Simulation summary

[optB88-vdW] tetragonal Li5AgO2S (P4/mmm, No. 123), -0.75% uniaxial strain along [100]: strain energy = 0.241 meV/atom, applied uniaxial stress (σ > 0 for tension) = -0.630 GPa
[LDA] WMoTe4 (P-6m2) (remark: doubtful: it includes the strain energy of another functional's geometry): enthalpy of formation = -0.2 eV/atom
[LDA] orthorhombic PbSrZr2O6 (lead strontium zirconium oxide) (Amm2, No. 38): mh* (harmonic average over directions) = 1.496 m0, energy relative to the Cmmm phase = 15.43 meV/atom
[GGA-PBE] orthorhombic Tb-Ni-Ga compound TbNiGa4 (Cmcm, No. 63): length of lattice vector a = 4.116 angstrom, unit cell dimension b = 15.35 angstrom, unit-cell parameter c = 6.585 angstrom
[PET-OMat-S (machine-learned potential)] trigonal ScAl2N3 (scandium aluminum nitride) (P3m1, No. 156), +2% biaxial strain in the (0001) plane: cell volume per atom = 12 A^3/atom
[GGA-PBE] cubic ZnTe (zinc telluride) (F-43m, No. 216), +0.8% uniaxial strain along [001] (remark: doubtful): mean clamped-ion dielectric constant = 9.145 [observed: unstrained ZnTe (F-43m): electronic permittivity = 7.28 (300 K)]
[PET-OMat-S (machine-learned potential)] tetragonal Mn-Co-Ni compound Mn4CoNi5 (P4/mmm, No. 123) (remark: doubtful: it relaxed to a cell whose proportions differ from the given one's by over 8%): lowest optical-branch frequency at the BZ center (negative for an imaginary mode) = 68.48 cm^-1
[PBEsol0] Janus SnSSe: theoretical Eg^dir = 2.534 eV
[GGA-PBE] tetragonal SmFe4Co5Ge4 (samarium iron cobalt germanide) (I4/mcm, No. 140): length of lattice vector a = 7.901 angstrom, unit-cell parameter c = 11.83 angstrom
[MACE-MPA-0+D3(BJ) (machine-learned potential)] monoclinic ordered WS1.25Te0.75 (Cm, No. 8), -1.2% biaxial strain in the (100) plane: cell volume per atom = 20 A^3/atom
[GGA-PBEsol] rhombohedral Sb2FeGaO6 (R3, No. 146), -3% biaxial strain in the (0001) plane (remark: doubtful): strain energy = 21.45 meV/atom
[GGA-PBE] AlPN2, sheet, +1.6% biaxial strain in its plane: electron band mass = 0.29 m0
[PW91] tetragonal KCuCl2 (potassium copper chloride) (P4/mmm, No. 123): enthalpy of formation = -0.9 eV/atom
[rev-vdW-DF2] α-SnS (Pnma, No. 62): cell volume per atom = 25 A^3/atom [observed: volume = 24.54 Å³/atom (diffraction)]
[GFN1-xTB (tight binding)] monoclinic CoPtNi2Si4 (cobalt platinum nickel silicide) (Pm, No. 6), +2% biaxial strain in the (001) plane (remark: doubtful: it relaxed to a cell whose proportions differ from the given one's by over 8%): cell volume per atom = 14 A^3/atom
[revPBE] monoclinic IrNi3GeSi3 (Pm, No. 6): DOS within ~0.2 eV of EF = 0.279 states/eV per atom
[GGA-PBE] Bi2ScSbSe2Te4, sheet, +1.5% biaxial strain in its plane (remark: doubtful): conduction band minimum below the vacuum level = 4.7 eV
[GGA-PBEsol] tetragonal ordered Sn0.2Si0.8C (I-4m2, No. 119), -1.5% biaxial strain in the (100) plane: unit-cell parameter c = 22.21 angstrom, density ρ = 4.371 g/cm³, mean nearest-neighbour distance = 1.904 angstrom, shortest Sn–neighbor distance in the first coordination shell = 2.099 angstrom, longest center-to-vertex distance in the Sn coordination polyhedron = 2.104 angstrom, relative change in the (100) interplanar spacing = 0.591 %
[PET-MAD-S 1.6+D3(BJ) (machine-learned potential)] monoclinic WMoS3Se (Cm, No. 8), -3% biaxial strain in the (100) plane, other dimensions held: strain energy = 29.61 meV/atom, direction-averaged in-plane stress σip (positive for tension) = -8.801 GPa
[PBE0@PBE] orthorhombic ordered GeS0.5Se0.5 (Pmn2_1, No. 31): theoretical Eg^dir = 2.378 eV [observed: GeS0.5Se0.5 (alloy, Pnma): smallest direct gap = 1.38 eV (polarised absorption and photoreflectance)]
[GGA-PBEsol] orthorhombic InCl (indium chloride) (Cmcm, No. 63), +2.4% uniaxial strain along [010]: strain energy = 0.933 meV/atom, applied uniaxial stress (σ > 0 for tension) = 0.477 GPa
[rev-vdW-DF2] monoclinic ordered W0.5Mo0.5O3 (P2_1/m, No. 11): mh* (harmonic average over directions) = 1.742 m0
[PET-OMAD-S (machine-learned potential)] rhombohedral Al2NP (R3m, No. 160), -0.5% uniaxial strain along [1-100]: lowest optical-branch frequency at the BZ center (negative for an imaginary mode) = 162.2 cm^-1
[LDA] GaP (R-3m), at 12 GPa: electron band mass = 0.26 m0 [observed: GaP (zincblende, F-43m) at ambient pressure: electron mass = 0.35 m_e]
[GGA-PBE] cubic Li-Mg-Pt compound LiMg2Pt (Fm-3m, No. 225) (remark: without LO-TO splitting): top zone-centre optical mode = 356 cm^-1
[GGA-PBE] Cd2SnGeO6 (R3), +1% biaxial strain in the (0001) plane: cell volume per atom = 12 A^3/atom
[GGA-PBE] GdYBr6 (gadolinium yttrium bromide), sheet, -0.5% biaxial strain in its plane: magnetic moment = 0.9 μ_B/atom
[PET-OMat-S (machine-learned potential)] tetragonal GeBiInSe4 (I-4m2, No. 119): lowest optical-branch frequency at the BZ center (negative for an imaginary mode) = -111.7 cm^-1
[PW91] half-Heusler YPtBi, +1.6% uniaxial strain along [001]: theoretical VBM–CBM gap = 0.0 eV
[MS2] ZrTi2N3 (Immm) (remark: doubtful: it includes the strain energy of another functional's geometry): enthalpy of formation = -1.8 eV/atom
[PW91] beta-PbO2 (P42/mnm), -1% uniaxial strain along [001] (remark: without LO-TO splitting): top zone-centre optical mode = 574 cm^-1 [observed: unstrained PbO2 (P42/mnm): highest zone-centre phonon = 653 cm⁻¹ (Raman)]
[PBE0@PBE] trigonal InGa7Te3Se5 (P3m1, No. 156), +3.38% shear strain between [11-20] and [0001]: theoretical Eg^dir = 1.434 eV